DFT results

orthorhombic RuCo3Si8 (#65) by PET-OMat-S (machine-learned potential) => ΔH_f -0.39 eV atom⁻¹
cubic PbSrFeBiO6 (#216), P = 6 GPa by DFT (PBEsol) (remark: not the ground state) => cell volume per atom 12.9 Å³/atom
trigonal HfSSe (#156), -1% axial strain in the [11-20] direction by PBE+D3(BJ) => a-axis length 3.656 Å, c-axis lattice parameter 5.922 Å, crystallographic density D_x 7.055 g/cc, mean NN distance 2.578 Å, smallest first-neighbour distance of hafnium 2.535 Å, maximum first-shell Hf–neighbour separation r_max 2.674 Å
layered LiNiO2, biaxially strained by +0.8% in the (0001) plane by DFT (PBEsol) => a-axis length 2.881 Å, c-axis lattice parameter 13.91 Å, crystallographic density D_x 4.865 g/cc, mean NN distance 1.991 Å, smallest first-neighbour distance of nickel 1.951 Å, maximum first-shell Ni–neighbour separation r_max 1.951 Å; vs lab value: unstrained LiNiO2 (O3 layered, rhombohedral, R-3m): a = 2.887, c = 14.227 Å; unstrained LiNiO2 (layered, R-3m): density 4.8 g/cm³ (theoretical (crystallographic) density)
6H-ZnS (P63mc) by rVV10 => cell volume per atom 20.3 Å³/atom; vs lab value: ZnS (4-layer polytype, P63mc): volume 19.81 Å³/atom (diffraction)
trigonal B3Al3N5P (#156) by DFT (LDA) => mean density of states in a window of roughly ±0.4 eV centred on E_F 0.066 states/eV per atom
rhombohedral Tl3AsSe3 (#160) by revPBE (remark: without LO-TO splitting) => highest-frequency Γ mode without LO–TO splitting 226 cm-1
rhombohedral CeHf (#166) by DFT (PBEsol) => ΔH_f 0.20 eV atom⁻¹
monoclinic IrPt2NiSi4 (#6), biaxially strained by +0.5% in the (010) plane by SevenNet-0 (machine-learned potential) => cell volume per atom 14.4 Å³/atom
Mn2PtNi5 (Pmmm), +1% uniaxial strain along [100] by WC => total magnetic moment per atom 1.11 μB/atom
MnCoPtNi9 (P4mm) by DFT (PBE) => mean density of states in a window of roughly ±0.4 eV centred on E_F 1.260 states/eV per atom, spin polarization near the Fermi level -47.37 %, maximum site-projected spin moment 3.155 μ_B
tetragonal Sc2AlN3 (#139), biaxially strained by -2.4% in the (110) plane by DFT (PBE) => ε_zz (z normal to the (110) plane) 1.612 %
CdSiTe2 (P-6m2) by DFT (PBEsol) (remark: doubtful) => mean density of states in a window of roughly ±0.2 eV centred on E_F 0.217 states/eV per atom
tetragonal ZrTi3NbN5 (#107) by MACE-MPA-0 (machine-learned potential) => Voigt–Reuss–Hill shear modulus 122.8 GPa, polycrystalline Young's modulus (Hill) 317.9 GPa, stiffness matrix element C11 441.2 GPa, stiffness matrix element C12 239.5 GPa, stiffness matrix element C13 138.8 GPa, stiffness matrix element C33 423.2 GPa
orthorhombic SbNbO4 (#65) by DFT (PBEsol) => crystallographic density D_x 5.792 g/cc, mean NN distance 2.027 Å, a-axis length 7.028 Å, lattice parameter b 7.144 Å, c-axis lattice parameter 3.182 Å, average of the 6 shortest interatomic distances from the Sb site 2.252 Å; vs lab value: SbNbO4 (stibiocolumbite, Pna21): density 5.68 g/cm³ (calculated from unit cell, X-ray)
Zr2Ta5C7 (C2/m) by MACE-MPA-0 (machine-learned potential) => compression modulus 353 GPa
monoclinic CoPt3Ge4 (#6), +2.25% biaxial strain parallel to (001), zero out-of-plane strain by DFT (PBE) => mean NN distance 2.475 Å, smallest first-neighbour distance of germanium 2.439 Å, maximum first-shell Ge–neighbour separation r_max 2.992 Å
rhombohedral Mo2As2O (#166), +3% axial strain in the [0001] direction by DFT (r2SCAN) (remark: doubtful) => smallest first-neighbour distance of oxygen 1.892 Å, maximum first-shell O–neighbour separation r_max 1.892 Å
trigonal IrCo2 (#164) by MACE-MPA-0 (machine-learned potential) (remark: not the ground state) => ΔH_f 0.08 eV atom⁻¹
monoclinic B6P5N (#8), under +1.5% shear between [100] and [010] by r2SCAN+rVV10 (remark: doubtful) => electron effective mass 0.38 m_0
monoclinic ordered In0.25Ga0.75P0.25As0.75 (#6), uniaxially strained by -2.25% along [010], zero transverse strain by PBE0@PBE => calculated smallest valence-to-conduction band gap at the same k-point 1.666 eV
orthorhombic AgAs2 (#58) by DFT (LDA) (remark: doubtful: it relaxed to a cell whose proportions differ from the given one's by over 8%) => ΔH_f 0.22 eV atom⁻¹
Mg6GaSb (Pmm2) by PET-OMAD-S (machine-learned potential) => ΔH_f -0.10 eV atom⁻¹
3C-SiC (F-43m) by PBE0@PBE => calculated smallest valence-to-conduction band gap at the same k-point 6.396 eV; vs lab value: smallest direct gap 6.0 eV (cubic, 300 K)